Computed values

## Al3W3Mo2 [Cmm2]
EAM (force field) results
remark: doubtful: it relaxed to a cell whose proportions differ from the given one's by over 8%; without LO-TO splitting
highest-frequency Γ mode without LO–TO splitting: 268 cm-1

## Ni4Rh5 [C2/m]
PET-OMat-S (machine-learned potential) results
bulk modulus K: 213 GPa

## hafnium oxide (HfO2) [P42/nmc], [110] axis strained uniaxially by +0.8%
GLLB-SC results
electron band mass: 0.99 m_e

## AlAu6La2 [P-3m1], [0001] axis strained uniaxially by -1.6%
r²SCAN results
atomic volume: 22 A^3/atom

## Au4AgCu3Hf4Mg4 [P-43m]
rMS-RPBEl results
DOS within ~0.4 eV of E_F: 0.452 states/eV per atom

## SnMn3 [Pm-3n], in the V3Sn lattice
r²SCAN results
remark: doubtful: two programs disagree under PBEsol
DOS within ~0.2 eV of E_F: 0.544 states/eV per atom

## β1-Cu3Al [Fm-3m], +0.5% uniaxial strain along [111]
CHGNet 0.3.0 (machine-learned potential) results
atomic volume: 12 A^3/atom

## AuMo4GeC2 [P-6m2]
WC results
DOS within ~0.2 eV of E_F: 0.574 states/eV per atom

## InCaI3 [R3m]
PET-OMAD-S (machine-learned potential) results
atomic volume: 46 A^3/atom

## MoTa2O6 [P-31m]
PBEsol results
remark: doubtful
formation enthalpy: -2.4 eV/atom

## AlB2-type yttrium disilicide, sheared by +2.25% between the [1-100] and [11-20] axes
AM05 results
DOS within ~0.2 eV of E_F: 0.578 states/eV per atom
mean magnitude of the group velocity on the Fermi surface: 6.899 10⁵ m/s

## Y3NiZn2Al3 [P-62m], +2% uniaxial strain along [0001]
PBEsol results
atomic volume: 19 A^3/atom

## Ni3Pt4Mo [I4/mmm], P = 4.5 GPa
r²SCAN results
ΔV/V: -1.663 %

## Ag3Cd [P63/mmc], under biaxial strain of -0.75% in the (0001) plane
PBEsol results
calculated energy band gap: 0.0 eV

## Sr2MnWO6 [P21/c], +2.4% biaxial strain in the (100) plane
PBEsol0 results
remark: not the ground state
magnetic moment per atom: 0.5 μB per atom

## 21R-silicon carbide, P = 2 GPa
r²SCAN results
ΔV/V: -0.861 %

## NiSi2P3 [Cm], ordered Cm structure
r2SCAN+rVV10 results
DOS within ~0.4 eV of E_F: 0.288 states/eV per atom

## orthorhombic BaSi2 [Pnma], +1.5% biaxial strain in the (010) plane
r²SCAN results
atomic volume: 30 A^3/atom
measured: unstrained BaSi2 (Pnma): volume = 29.03 Å³/atom (diffraction)

## CuNCO [P21/m], under biaxial strain of -1.5% in the (001) plane
HSE06+D3 results
maximum first-shell O–neighbour separation r_max: 1.179 angstrom
ε_zz (z normal to the (001) plane): 1.692 %

## PdSiSe [Pca21]
r²SCAN results
ρ: 6.609 g/cm^3
average nearest-neighbor distance: 2.366 angstrom
unit-cell edge length a: 5.961 angstrom
lattice parameter b: 6.101 angstrom
unit cell dimension c: 5.900 angstrom
mean bond length between the Se site and its 4 nearest neighbours: 2.544 angstrom

## copper molybdate (CuMoO4) [C2/c]
r2SCAN+rVV10 results
atomic volume: 12 A^3/atom
measured: CuMoO4 (P-1): volume = 12.68 Å³/atom (diffraction)

## Sr2TiSnO6 [Fm-3m]
r2SCAN+rVV10 results
remark: doubtful
electron band mass: 3.22 m_e

## W3ZrSSe7 [Cm]
MACE-MPA-0 (machine-learned potential) results
remark: doubtful: it includes the strain energy of another functional's geometry
formation enthalpy: -0.6 eV/atom

## Ga4AlAsP4 [Imm2], +2.25% shear strain between [100] and [010]
HSE06 results
calculated energy band gap: 2.1 eV

## SnMg2SiN4 [I-4], under biaxial strain of -3% in the (001) plane
r²SCAN results
ε_zz (z normal to the (001) plane): 3.742 %

## Mo4W5Ta [P4/mmm], under biaxial strain of +3% in the (001) plane
r2SCAN-L results
reflectivity at 589 nm: 57.89 %
optical constant n at 589 nm: 3.854
optical constant k at λ = 589 nm: 3.612
optical constant n at 193 nm: 0.998
optical constant k at λ = 193 nm: 3.007

## CuAu3 [Imm2]
HSE06 results
calculated energy band gap: 0.0 eV
measured: CuAu3 (ordered L1_2, Pm-3m): band gap = 0 eV (metallic, no gap)

## Ni2PtPdZr4Si4 [Pm]
PBEsol results
calculated energy band gap: 0.7 eV

## C6H10S6 [C2], P = 6 GPa
GW (G₀W₀@HSE06) results
calculated lowest direct band-gap energy E_dir: 3.400 eV

## NiSrCl6 [R-3]
PBEsol results
remark: doubtful
low-frequency dielectric constant: 11

## Pd2Se [P63/mmc]
M11-L results
DOS within ~0.2 eV of E_F: 0.563 states/eV per atom

## YNiCuZn [R3m], -1% uniaxial strain along [11-20]
CHGNet 0.3.0 (machine-learned potential) results
atomic volume: 17 A^3/atom